First-principles data

As measured, unstrained PtS (tetragonal, B17, P42/mmc) has an optical gap of 0.8 eV (polycrystal). GW (G₀W₀@PBE) gives cooperite (platinum monosulfide) ((001)-plane biaxial strain: +0.75%) a computed band gap of 1.28 eV.

DFT (PBEsol) predicts that Hf4CN2 (I4/mmm, tetragonal) has a computed band gap of 0.00 eV.

DFT (PBEsol) predicts that K2ZrMoO6 (P4/mmm, tetragonal) (at 8 GPa) has a computed band gap of 0.00 eV.

r2SCAN meta-GGA gives PtIrSi2 (Pm, monoclinic) (at the lattice parameters of PtNiSi2) a computed band gap of 0.00 eV.

DFT (PBE) gives NiMn2SnO6 (R3, rhombohedral) (ε_biax = +3% in the (0001) plane, all other strains zero) (remark: doubtful: the gap is so narrow that the bands may be crossed or inverted) a computed band gap of 0.06 eV.

HSE03 predicts that CuPt-ordered GaAlAs2 has a computed band gap of 1.70 eV.

PBE+D3(BJ) gives Si2CN4 (Aea2, orthorhombic) a computed band gap of 4.37 eV.

r2SCAN meta-GGA gives iridium triantimonide (IrSb3) (Im-3, cubic) (uniaxially strained by +1.6% along [111]) a computed band gap of 0.29 eV.

HSE06@PBE gives Sn2S3Se (P3m1) a computed band gap of 1.26 eV.

GW (G₀W₀@PBE) predicts that HfZrS2Se2 (C2, monoclinic) has a computed band gap of 2.81 eV.

DFT (PBE) predicts that Rb2NaBiCl6 (P4/mmm, tetragonal) has a computed band gap of 1.62 eV.

optB86b-vdW gives WVS2Se2 (P3m1, trigonal) (at 1.5 GPa) a computed band gap of 0.00 eV.

TPSS predicts that Y2PdInSn4 (P4/mmm, tetragonal) has a computed band gap of 0.00 eV.

DFT (PBE) predicts that an ultrathin sheet of GST-124 (GeSb2Te4) has a computed band gap of 0.32 eV.

DFT (PBEsol) gives CuAlAsCl (R3m, rhombohedral) ((0001)-plane biaxial strain: +2.4%) a computed band gap of 1.05 eV.

PBE+D3(BJ) gives In4AlGaAs2Sb4 (Cm) a computed band gap of 0.00 eV.

GW (G₀W₀@LDA) gives hafnium zirconate (HfZrO4) (P-4m2, tetragonal) (uniaxially strained by +2% along [001]) a computed band gap of 6.11 eV.

DFT-LDA gives GaScO3 (R-3, rhombohedral) a computed band gap of 4.25 eV.

DFT-LDA gives Tl2InCl3 (Cmmm, orthorhombic) a computed band gap of 1.26 eV.

PBE+D2 predicts that Mo4Se3Te5 (Pm, monoclinic) ((001)-plane biaxial strain: -2%) has a computed band gap of 0.71 eV.

DFT (PBE) predicts that Zn2SSe (P-4m2, tetragonal) (ε = +2.4% along [001], all other strain components zero) has a computed band gap of 1.35 eV.

r2SCAN meta-GGA gives Mg5CuO6 (Cmmm, orthorhombic) (at 5 GPa) a computed band gap of 0.00 eV.

Measurements on unstrained ZnO (P63mc) find a band gap of 3.4 eV. DFT (PBEsol) predicts that zincite (zinc(II) oxide) ((0001)-plane biaxial strain: -3%) has a computed band gap of 0.67 eV.

HSE06@PBE predicts that an ultrathin sheet of tin(IV) sulfide (SnS2) (uniaxially strained by +0.8% along a shortest lattice vector) has a computed band gap of 2.32 eV.